{"formula": "ordered Ge0.375Si0.625", "sg": "R3m, rhombohedral", "xc": "PBEsol", "cell volume per atom [Å³/atom]": 21.0}
{"formula": "In4Ga4P5As3", "sg": "Cm", "case": "+1.6% uniaxial strain along [010]", "xc": "SevenNet-l3i5 (machine-learned potential)", "cell volume per atom [Å³/atom]": 24.8}
{"formula": "B1 zirconium(III) nitride", "xc": "AM05", "incompressibility [GPa]": 268, "observed": "bulk modulus 248 GPa"}
{"formula": "wurtzite indium mononitride", "sg": "P63mc, hexagonal", "case": "+1.5% [0001] uniaxial strain", "xc": "vdW-DF-cx", "min. optical phonon freq. at Γ (imag. as negative) [1/cm]": 80.41}
{"formula": "tetragonal BaTiO3", "sg": "P4mm", "case": "+3% biaxial strain in the (100) plane, other dimensions held", "xc": "LDA", "remark": "without LO-TO splitting", "highest phonon wavenumber at q = 0 (without LO–TO splitting) [1/cm]": 539, "observed": "unstrained BaTiO3 (P4mm): highest zone-centre phonon 515 cm⁻¹ (single crystal, Raman)"}
{"formula": "InN8Sc6Y", "sg": "C2/m, monoclinic", "case": "P = 12 GPa", "xc": "PBE", "cell volume per atom [Å³/atom]": 11.5}
{"formula": "CPbSc3", "sg": "Pm-3m, cubic", "xc": "PBEsol", "cell volume per atom [Å³/atom]": 18.4}
{"formula": "Ge3HfO9Sn2", "sg": "P4mm, tetragonal", "case": "in the unit cell of Ge3HfTi2O9", "xc": "PBE", "calculated electronic band gap [eV]": 1.42}
{"formula": "Ca3WO6", "sg": "R-3", "case": "+2% biaxial strain in the (0001) plane", "xc": "r2SCAN", "cell volume per atom [Å³/atom]": 14.3, "observed": "unstrained Ca3WO6 (P21/c): volume 12.91 Å³/atom (diffraction)"}
{"formula": "K6TiMnO7", "sg": "Pc", "xc": "r2SCAN", "net magnetization [μ_B/atom]": 0.20}
{"formula": "Hf2YZr", "sg": "Pmm2, orthorhombic", "case": "+3.6% [001] uniaxial strain", "xc": "PBEsol", "maximum first-shell bond length around hafnium [Å]": 3.523, "average strain perpendicular to the loading direction [%]": -0.814}
{"formula": "ordered Si0.5Ge0.5", "sg": "C2/m, monoclinic", "case": "+0.75% (100) biaxial strain", "xc": "GFN1-xTB (tight binding)", "remark": "doubtful", "electron effective mass m* [m_0]": 0.30}
{"formula": "wurtzite GaN", "sg": "P63mc", "case": "+1.5% biaxial strain in the (11-20) plane", "xc": "GFN1-xTB (tight binding)", "min. optical phonon freq. at Γ (imag. as negative) [1/cm]": 98.03}
{"formula": "HfZr2TiSi4", "sg": "Pmm2", "case": "at 12 GPa", "xc": "WC", "DOS near E_F (about ±0.2 eV) [states/eV per atom]": 0.463}
{"formula": "chalcopyrite AGS", "sg": "I-42d, tetragonal", "xc": "RPBE", "calculated electronic band gap [eV]": 1.17, "observed": "band gap 2.73 eV (chalcopyrite, 300 K)"}
{"formula": "CsF4Sc", "sg": "I-4m2, tetragonal", "xc": "SevenNet-l3i5 (machine-learned potential)", "incompressibility [GPa]": 13}
{"formula": "CdHgZnS3", "sg": "P3m1", "xc": "PBE0", "calculated electronic band gap [eV]": 2.03}
{"formula": "aluminium oxide (Al2O3)", "sg": "R-3, rhombohedral", "case": "-1.5% (0001) biaxial strain", "xc": "mBJ", "electron effective mass m* [m_0]": 0.43}
{"formula": "nickel (Ni)", "sg": "Im-3m, cubic", "xc": "MEAM (force field)", "energy relative to the face-centred cubic (fcc) structure [meV per atom]": 160.7}
{"formula": "gray antimony (Sb)", "case": "-1% (0001) biaxial strain", "xc": "LDA", "cell volume per atom [Å³/atom]": 29.4, "observed": "unstrained Sb (R-3m): volume 30.21 Å³/atom (299 K, diffraction)"}
{"formula": "ZrSn3S4Se4", "sg": "P3m1", "case": "-1.2% biaxial strain in the (0001) plane", "xc": "LAK", "hole effective mass m_h* harmonically averaged over directions [m_0]": 0.304}
{"formula": "GeO6Si2", "sg": "C2, monoclinic", "case": "-1.2% (001) biaxial strain", "xc": "PBEsol", "unit-cell parameter a [Å]": 8.555, "cell length b [Å]": 4.860, "lattice constant c [Å]": 5.526, "density ρ [g/cm3]": 3.250, "⟨d_NN⟩ [Å]": 1.635, "d_min(Ge–first shell) [Å]": 1.738}
{"formula": "Li2O6TeZr", "sg": "R3, rhombohedral", "xc": "revTPSS", "electron effective mass m* [m_0]": 0.77}
{"formula": "PdCo3", "sg": "R-3m", "case": "-2.25% biaxial strain in the (0001) plane", "xc": "WC", "net magnetization [μ_B/atom]": 1.33}
{"formula": "Bi4Cl3P3", "sg": "C2/m, monoclinic", "case": "-0.75% (001) biaxial strain", "xc": "PBE+D3(BJ)", "DOS near E_F (about ±0.2 eV) [states/eV per atom]": 0.301, "E_strained − E_unstrained [meV per atom]": 0.608, "average in-plane normal stress (+ tensile, − compressive) [GPa]": -0.445}
{"formula": "YbMg2Sb2", "sg": "P-3m1", "case": "-1.5% biaxial strain in the (0001) plane", "xc": "HSE06", "remark": "4f levels left out", "calculated electronic band gap [eV]": 1.36}
{"formula": "Sr2ZrTiO6", "sg": "P4/mbm", "xc": "rigid-ion Morse (force field)", "incompressibility [GPa]": 164}
{"formula": "Ag3BiIn4", "sg": "Pm, monoclinic", "xc": "PBEsol", "density ρ [g/cm3]": 9.051, "⟨d_NN⟩ [Å]": 2.876, "unit-cell parameter a [Å]": 5.445, "cell length b [Å]": 4.597, "lattice constant c [Å]": 7.290, "lattice angle β of the conventional cell [deg]": 94.36}
{"formula": "dibismuth tritelluride (Bi2Te3)", "sg": "R-3m, rhombohedral", "case": "+1% (0001) biaxial strain", "xc": "GFN1-xTB (tight binding)", "cell volume per atom [Å³/atom]": 30.4, "observed": "unstrained Bi2Te3 (R-3m): volume 33.95 Å³/atom (diffraction)"}
{"formula": "ordered Mo0.5W0.5N", "sg": "Pmm2, orthorhombic", "xc": "AM05", "DOS near E_F (about ±0.2 eV) [states/eV per atom]": 0.499, "mean Fermi velocity ⟨v_F⟩ [10⁵ m/s]": 5.533}
{"formula": "AgAl12NiRh2", "sg": "I4/mmm, tetragonal", "xc": "r2SCAN", "DOS near E_F (about ±0.4 eV) [states/eV per atom]": 0.328}
{"formula": "Bi2Sb2Se3STe2", "sg": "Cm", "xc": "LDA", "cell volume per atom [Å³/atom]": 27.7}